Experimentally, ZrNi5 (F-43m) has a formation enthalpy of -209.9 kJ/mol (powder, calorimetry). We ran PET-OMat-S (machine-learned potential) on ZrNi5 (C2/m) and found that its ΔEf is -0.25 eV atom⁻¹.